When YLaBa<sub>3</sub>S<sub>6</sub> [R-3c] is calculated with r2SCAN+rVV10, the V/N is 28.3 Å³ per atom. We ran r2SCAN+U on inverse spinel nickel aluminate [P4<sub>1</sub>22] and found that its V/N is 9.3 Å³ per atom. We ran r2SCAN meta-GGA on Sm<sub>2</sub>Ti<sub>2</sub>O<sub>7</sub> (samarium dititanate) [Fd-3m] and found that its V/N is 12.2 Å³ per atom. We ran r2SCAN+rVV10 on CsCu2I3 [Cmcm] and found that its V/N is 33.9 Å³ per atom. Experiment gives it a volume of 35.30 Å³/atom (diffraction). We ran r2SCAN meta-GGA on MoBa<sub>2</sub>O<sub>4</sub> [I4/mmm] and found that its V/N is 15.7 Å³ per atom. When Ag<sub>2</sub>SiSe<sub>3</sub> [Cc] is calculated with r2SCAN+rVV10, the V/N is 23.0 Å³ per atom. When spinel CuRh2S4 [Fd-3m] is calculated with r2SCAN meta-GGA, the V/N is 16.8 Å³ per atom. Measurements on it find a volume of 16.76 Å³/atom (diffraction). When perovskite rubidium cobalt fluoride is calculated with r2SCAN+U, the V/N is 14.0 Å³ per atom.